Calculations on BeNa₂GeO₄ in I4̄ with r2SCAN meta-GGA yield a volume of 11.1 Å³ per atom.
With r2SCAN meta-GGA, we obtain for ReTa₂Ti in Fm3̄m a volume of 16.6 Å³ per atom.
Calculations on PtPd₂Ca₃P₃ in P6̄2m with r2SCAN meta-GGA yield a volume of 19.9 Å³ per atom.
With r²SCAN+rVV10, we obtain for CrBr₂ in C2/m a volume of 26.4 Å³ per atom.
Calculations on parascandolaite (MgKF₃) with HSE06 hybrid DFT yield a volume of 12.8 Å³ per atom. Measurements on it find a volume of 12.70 Å³/atom (diffraction).
Calculations on Be₃Li₂Ge in R3̄m with r2SCAN meta-GGA yield a volume of 11.6 Å³ per atom.
Calculations on Ru₂Lu₃Ge₃ in Cmcm with r2SCAN meta-GGA yield a volume of 18.9 Å³ per atom.
Calculations on Bi₂PbSe₄ in R3̄m with r²SCAN+rVV10 yield a volume of 29.0 Å³ per atom.